Formula	Symmetry	Theory	ΔHf [eV/atom]	observed
monoclinic Be2Mg2TeSe3	C2	HSE	-1.0	-
4H-CdI2	-	r2SCAN+D4	-0.7	CdI2 (phase not stated): formation enthalpy = -203 kJ/mol (298 K)
orthorhombic Cr3Mg2Li3O8	F222	GGA-PBEsol	-2.3	-
YPdSn	P-62m	r²SCAN	-1.0	-
hexagonal BeCrB	P-62m	GGA-PBE	-0.4	-
trigonal Ag3KTe2	P-3m1	HSEsol	-0.4	-
monoclinic As2O3	Pc	r2SCAN+D4	-1.3	As4O6 (monoclinic, P21/c): formation enthalpy = -313 kcal/mol (298 K)
orthorhombic CuMg2	Fddd	r²SCAN	-0.1	formation enthalpy = -28.65 kJ/mol (calorimetry)